Computed values

LuCuNI (No. 156); PET-OMat-S (machine-learned potential); volume per atom 20.1 A^3/atom
SnPtS4 (P2/m), -0.75% biaxial strain in the (001) plane; PBE+D3(BJ); largest Sn–ligand distance in the first coordination shell 2.575 Å; (001) out-of-plane strain 0.326 %
AgCuAl₄ (No. 123); DFT (PBE); lattice parameter a 4.149 Å; unit-cell parameter c 6.263 Å; D_calc 4.303 g/cc; mean nearest-neighbour (NN) spacing 2.545 Å
PbHgSe₂, isolated sheet, biaxially strained in plane by -1.5%; HSE03; computed minimum direct energy gap 0.986 eV
AuAg₂CuIn₁₂ (No. 25), external pressure of 2 GPa; LDA+SOC; electronic DOS in a window of about ±0.4 eV centered on the Fermi energy 0.346 states/eV per atom
Cu₄VO₄ (No. 82); DFT-LDA; E_form -1.24 eV atom⁻¹
HfZr₃O₈ (No. 47); DFT (PBE); computed VBM–CBM gap 3.52 eV
Cs₂ClBr (No. 225); r2SCAN meta-GGA; lowest zone-center optical phonon frequency (negative if imaginary) 59.47 1/cm
MgTe (No. 216); SevenNet-0 (machine-learned potential); incompressibility 35 GPa
hexagonal La₂O₂S (No. 164), (10-10) in-plane biaxial strain of +2.4%, no out-of-plane cell relaxation; DFT (PBE); harmonic mean of the directional hole effective masses 1.460 m_e; strain energy per atom 15.58 meV per atom; average in-plane stress (σxx + σyy)/2 (tensile > 0) 4.854 GPa
BaSrNb₂O₆ (No. 123), external pressure of 3 GPa; DFT (PBE); lattice parameter a 4.072 Å; unit-cell parameter c 8.140 Å; D_calc 6.235 g/cc; mean nearest-neighbour (NN) spacing 2.194 Å; mean bond length between the Nb site and its 6 nearest neighbours 2.036 Å
CaCN₂ (No. 166); DFT (PBE); lattice parameter a 3.722 Å; unit-cell parameter c 14.87 Å; D_calc 2.237 g/cc; mean nearest-neighbour (NN) spacing 1.548 Å; shortest C–neighbor distance in the first coordination shell 1.237 Å; largest C–ligand distance in the first coordination shell 1.237 Å; vs experimental value: a = 3.701, c = 14.714 Å (diffraction), density 2.29 g/cm³ (hexagonal, 298 K)
CuAuO₂ (No. 166), external pressure of 6 GPa; DFT (PBE); volume per atom 11.8 A^3/atom
TaVSe₅ (No. 107), external pressure of 1.5 GPa; TPSS; net magnetic moment μ 0.13 μB/atom
MnFeNi₂ (No. 119), (001) biaxial strain, ε = +3.6%; r2SCAN meta-GGA (remark: not the ground state); net magnetic moment μ 1.93 μB/atom
MgZn₃Se₄ (No. 8); DFT (PBEsol); D_calc 4.777 g/cc; mean nearest-neighbour (NN) spacing 2.454 Å; lattice parameter a 14.96 Å; unit cell dimension b 4.029 Å; unit-cell parameter c 6.991 Å; interaxial angle β in the conventional cell 117.8 °
Ta₆FeNi (No. 200); SevenNet-l3i5 (machine-learned potential); incompressibility 213 GPa
Hg₄SSeTe₂ (No. 6); PBE+D3(BJ); E_form -0.11 eV atom⁻¹
HfSSe (P3m1); HSE06 hybrid DFT; computed VBM–CBM gap 1.24 eV
Cu6Hg3As4S12 (R3), -3% uniaxial strain along [0001]; DFT (PBEsol); harmonic mean of the directional hole effective masses 0.217 m_e; strain energy per atom 4.813 meV per atom; uniaxial tensile stress (negative in compression) -2.554 GPa
BaGeF₄ (No. 129); DFT-LDA (remark: doubtful: it includes the strain energy of another functional's geometry); E_form -3.19 eV atom⁻¹
vacancy-ordered double perovskite Cs₂PdI₆, -2% uniaxial deformation along [110]; DFT (PBEsol); lowest zone-center optical phonon frequency (negative if imaginary) 26.61 1/cm
HfZr₂NbSi₄ (No. 47); DFT (PBE); D_calc 6.731 g/cc; mean nearest-neighbour (NN) spacing 2.685 Å; lattice parameter a 3.826 Å; unit cell dimension b 4.791 Å; unit-cell parameter c 7.621 Å; mean bond length between the Hf site and its 4 nearest neighbours 2.678 Å
MoFeCo₂P₂ (No. 189), +2% uniaxial deformation along [0001]; DFT (PBE); mean transverse strain ε_trans -0.536 %